Computed values

LuFeSi (space group Pnma) was studied in r2SCAN, where its max. atomic moment equals 2.56 Bohr magnetons, its Js equals 0.00 T, its Fermi-level spin polarization magnitude equals 0.0 % and its energy by which FM order is favored over the best competing order equals -43 meV per magnetic atom.
Within r2SCAN, Zr5Fe2H12 (space group Cmmm) is found to have a max. atomic moment of 1.75 Bohr magnetons, a Js of 0.00 T, a Fermi-level spin polarization magnitude of 0.0 % and an energy by which FM order is favored over the best competing order of -78 meV per magnetic atom.
BaCrF6 (space group C2/m) was studied in r²SCAN+U, where its max. atomic moment equals 1.62 Bohr magnetons, its Js equals 0.21 T and its energy by which FM order is favored over the best competing order equals 1 meV per magnetic atom.
Within r²SCAN+rVV10, NaLiMn2N2 (space group P4mm) is found to have a max. atomic moment of 3.34 Bohr magnetons, a Js of 0.00 T and an energy by which FM order is favored over the best competing order of -633 meV per magnetic atom.
CrFeNi2 (space group P42/mmc) was studied in r2SCAN (remark: the magnetic order is undecided), where its max. atomic moment equals 3.01 Bohr magnetons, its Js equals 0.10 T and its Fermi-level spin polarization magnitude equals 58 %.
Within r²SCAN+U, VO2 (space group P4/nmm) is found to have a max. atomic moment of 0.70 Bohr magnetons, a Js of 0.00 T and an energy by which FM order is favored over the best competing order of -25 meV per magnetic atom.
Within r²SCAN+U, CaTaMoO6 (space group P2_1) is found to have a max. atomic moment of 0.44 Bohr magnetons, a Js of 0.00 T and an energy by which FM order is favored over the best competing order of -28 meV per magnetic atom.
LiNiO2 (space group P2_1/c) was studied in r²SCAN+U, where its max. atomic moment equals 0.99 Bohr magnetons, its Js equals 0.00 T and its energy by which FM order is favored over the best competing order equals -3.4 meV per magnetic atom.
CrMoF6 (space group Fm-3m) was studied in PBE, where its max. atomic moment equals 2.25 Bohr magnetons, its Js equals 0.00 T and its energy by which FM order is favored over the best competing order equals -177.8 meV per magnetic atom.
Experiment gives NaFeO2 (Pna21) an ordered moment of 4.2 μB (β, for Fe, 290 K). Experiment gives NaFeO2 (R-3m) a saturation moment per atom of 1.25 μB (in a saturating field, pulsed-field magnetization to 25 T). Within r²SCANh, NaFeO2 (space group Pna21) is found to have a max. atomic moment of 3.68 Bohr magnetons, a Js of 0.00 T and an energy by which FM order is favored over the best competing order of -314 meV per magnetic atom.
AcVO3 (space group Pm-3m) was studied in r²SCAN+U (remark: the magnetic order is undecided), where its max. atomic moment equals 1.46 Bohr magnetons and its Js equals 0.00 T.
Mo2Co3Si (space group P6_3/mmc) was studied in r2SCAN (remark: the magnetic order is undecided), where its max. atomic moment equals 0.71 Bohr magnetons, its Js equals 0.11 T, its Fermi-level spin polarization magnitude equals 19 % and its energy by which FM order is favored over the best competing order equals -1 meV per magnetic atom.
PbCuF7 (space group Imma) was studied in PBE, where its max. atomic moment equals 1.00 Bohr magnetons, its Js equals 0.00 T and its energy by which FM order is favored over the best competing order equals -118 meV per magnetic atom.
Within r²SCAN+rVV10, CuFe2VS4 (space group Fmm2) is found to have a max. atomic moment of 2.84 Bohr magnetons, a Js of 0.00 T and an energy by which FM order is favored over the best competing order of -55 meV per magnetic atom.
Within r2SCAN, MgFe2As2 (space group Pmma) is found to have a max. atomic moment of 2.80 Bohr magnetons, a Js of 0.00 T and an energy by which FM order is favored over the best competing order of -151 meV per magnetic atom.
La2Co6Ni11C3 (space group R-3m) was studied in r2SCAN, where its max. atomic moment equals 1.64 Bohr magnetons, its Js equals 0.61 T, its Fermi-level spin polarization magnitude equals 36 % and its energy by which FM order is favored over the best competing order equals 10.2 meV per magnetic atom.